First-principles data

crystal & symmetry & case & method & result & experimental value \\
\hline
2H-tungsten diselenide & P6₃/mmc, #194 & +1% equibiaxial strain in (0001) & PBE+D3(BJ) & lowest zone-center optical phonon frequency (negative if imaginary) 25.39 cm^-1; relative permittivity ε_r (electronic contribution, averaged over directions) 13.14; zero-frequency electronic refractive index (directional average) 3.625 & unstrained WSe2 (P63/mmc): refractive index 4.5 (at 589 nm, only one index listed) \\
Hg₃ZnTe₄ (mercury zinc telluride) & P-4m2, #115 & - & Stillinger-Weber (force field) & atomic volume 32.3 Å3/atom & - \\
ferroelectric LN & - & uniaxial strain ∥ [1-100]: -0.5% & PBE & m_h* (harmonic average over directions) 1.931 m0; strain energy per atom 0.181 meV atom⁻¹; uniaxial stress σ (positive in tension) -0.773 GPa & - \\
SnHfSe₃Te & P3m1, #156 & - & PBE+D3(BJ) & atomic volume 26.1 Å3/atom & - \\
CoMnP (cobalt manganese phosphide) & P-62m, #189 & uniaxial strain ∥ [1-100]: +1.5% & MACE-MPA-0 (machine-learned potential) & atomic volume 11.3 Å3/atom & unstrained CoMnP (Pnma): volume 11.64 Å³/atom (diffraction) \\
Cs₂TlBiCl₆ (cesium thallium bismuth chloride) & Fm-3m, #225 & - & AM05 & electron band mass 0.30 m0 & - \\
TaVO₅ (tantalum vanadium oxide) & I4mm, #107 & - & PET-MAD-S 1.6 (machine-learned potential) & atomic volume 16.9 Å3/atom & TaVO5 (Pnma): volume 16.19 Å³/atom (diffraction) \\
Al₂PCl & Pmn2₁, #31 & - & PBE & calculated E_gap 0.60 eV & - \\
Ba₃N (barium nitride) & P6₃/mcm, #193 & uniaxial strain ∥ [0001]: -1% & PBE & atomic volume 45.0 Å3/atom & - \\
HfMn₃Fe₃Ge₆ (hafnium manganese iron germanide) & P2, #3 & +2% axial strain along [100] at fixed cross-section & PET-OMat-S (machine-learned potential) & strain energy per atom 4.309 meV atom⁻¹; uniaxial stress σ (positive in tension) 4.922 GPa & - \\
B₈N₆PAs & Pmm2, #25 & - & PBE+D3(BJ) & largest N–ligand distance in the first coordination shell 1.599 Å & - \\
SiSn & P63mc & - & PBEsol & crystallographic density D_x 4.540 g/cm3; average nearest-neighbor distance 2.590 Å; lattice constant a 4.233 Å; cell length c 20.76 Å; ⟨d⟩ from the Sn site to its 4 NNs 2.593 Å & - \\
LiSc2Pt & Fm-3m & - & WC & density of states within about 0.2 eV of the Fermi energy 0.724 states/eV per atom; ⟨v_F⟩ 2.320 10⁵ m/s & - \\
tungsten sulfoselenide (WSeS) & - & 2D slab, +2.25% uniaxial strain along the shortest lattice vector & LAK & m_h* (harmonic average over directions) 0.411 m0 & - \\
Mn-Pt-Ag-Ga compound MnPtAgGa & F-43m, #216 & - & LDA & magnetic moment 0.91 μB/atom & - \\
silicon dioxide (SiO₂) & P3₂21, #154 & pressurized to 9 GPa & HSE03 & calculated E_gap 7.83 eV & SiO2 (α-quartz, P3121) at ambient pressure: band gap 8.9 eV \\